Simulation summary

[SevenNet-l3i5 (machine-learned potential)] cubic AlFe2Mo (Fm-3m, cubic), keeping the CrFe2Al lattice: longitudinal acoustic velocity (polycrystalline average) = 6.640 km/s, transverse wave speed c_T in a polycrystalline solid = 2.751 km/s, θ_D^el = 411.8 K
[PBEsol] monoclinic Se8SiTi3 (C2/m, monoclinic), -0.8% (100) biaxial strain: a-axis length = 11.14 Å, lattice parameter b = 7.073 Å, unit-cell parameter c = 6.214 Å, density = 5.450 g/cm³, average nearest-neighbor distance = 2.473 Å, shortest Ti–X distance (X in the first shell) = 2.465 Å
[PBEsol+D3(BJ)] orthorhombic AlGaInN3 (Imm2, orthorhombic) (remark: doubtful: it includes the strain energy of another functional's geometry): heat of formation = -0.67 eV/atom
[SevenNet-l3i5 (machine-learned potential)] BaSrIrO4 (I4mm): elastic tensor component C44 = 39.32 GPa, Poisson's ratio (Hill) = 0.307, longitudinal acoustic velocity (polycrystalline average) = 4.874 km/s, transverse wave speed c_T in a polycrystalline solid = 2.571 km/s, θ_D^el = 346.0 K
[PBEsol] rutile O2V, +0.75% (110) biaxial strain: average volume per atom = 9.8 Å³/atom [observed: unstrained O2V (P42/mnm): volume = 9.77 Å³/atom (diffraction)]
[PBE] trigonal Mo3Ni2RuSi3 (P3m1, trigonal), +1% (0001) biaxial strain (remark: doubtful): density of electronic states g(E) within roughly 0.2 eV on either side of the Fermi level = 0.289 states/eV per atom
[PBEsol] cubic Ba2O6PbZr (Fm-3m, cubic), -1% (001) biaxial strain: average volume per atom = 15.0 Å³/atom
[PBE] orthorhombic HfO8Ti2Zr (Pmmm, orthorhombic), -2% (001) biaxial strain (remark: doubtful): m_e* = 1.01 m0
[MACE-MPA-0 (machine-learned potential)] orthorhombic CaFe2Te4 (Imma, orthorhombic) (remark: doubtful: it relaxed to a cell whose proportions differ from the given one's by over 8%; without LO-TO splitting): ω_max(Γ) = 212 1/cm
[PBEsol] In2S3Sc2SeTe2, nanosheet (remark: doubtful): electron affinity (EA) = 5.24 eV
[PBE] rhombohedral BiCr2O6Y (R3, rhombohedral), (0001) plane strained biaxially by +3.6%, remaining dimensions unchanged: average nearest-neighbor distance = 2.124 Å, shortest Cr–X distance (X in the first shell) = 2.032 Å, maximum first-shell bond length around chromium = 2.201 Å
[LDA] cubic NbO6Rb2V (Fm-3m, cubic): calculated minimum direct energy gap = 0.582 eV
[PBEsol] PbO, sheet, +1.5% uniaxial strain in its plane, at right angles to a shortest lattice vector: VBM depth below vacuum = 4.70 eV
[PBE+D3(BJ)] trigonal ordered GaTe0.75S0.25 (P3m1, trigonal), -2% (0001) biaxial strain: average volume per atom = 27.0 Å³/atom
[LDA] rhombohedral ClCu3S3Te (R3m, rhombohedral), -0.5% (11-20) biaxial strain: m_e* = 0.33 m0
[rev-vdW-DF2] rock-salt PbSe (Fm-3m) (remark: without LO-TO splitting): ω_max(Γ) = 48 1/cm [observed: zone-centre TO phonon = 44 cm⁻¹ (300 K)]
[SevenNet-l3i5 (machine-learned potential)] cubic SiV3 (Fm-3m, cubic): average volume per atom = 13.0 Å³/atom [observed: SiV3 (Pm-3n): volume = 13.15 Å³/atom (diffraction)]
[PET-OMAD-S (machine-learned potential)] trigonal InN3Sc2 (P3m1, trigonal): average volume per atom = 14.6 Å³/atom
[r2SCAN] InGaAl2N4 (Pmm2): calculated bandgap energy = 2.21 eV
[r2SCAN] cubic Fe (Fm-3m, cubic) (remark: doubtful): density of electronic states g(E) within roughly 0.2 eV on either side of the Fermi level = 1.565 states/eV per atom, ⟨v_F⟩ = 3.829 10⁵ m/s, G_VRH = 190.7 GPa, VRH Young's modulus = 477.1 GPa, elastic tensor component C11 = 465.8 GPa, elastic tensor component C12 = 245.6 GPa [observed: Fe (ferrite (bcc), Im-3m): Young's modulus = 211 GPa (293 K, dynamic technique); Fe (α bcc, Im-3m): shear modulus = 82 GPa]
[PBEsol] TiAg (Pm-3m), on the lattice of LuAg: magnetic moment = 0.63 μB per atom
[SevenNet-l3i5 (machine-learned potential)] Cu3Sn4O12 (Im-3): average volume per atom = 12.0 Å³/atom
[GFN1-xTB (tight binding)] rhombohedral AlB5N6 (R3, rhombohedral), under 4 GPa pressure (remark: doubtful): m_e* = 2.21 m0
[PET-OMat-S (machine-learned potential)] CuBeP (P4/nmm): average volume per atom = 12.0 Å³/atom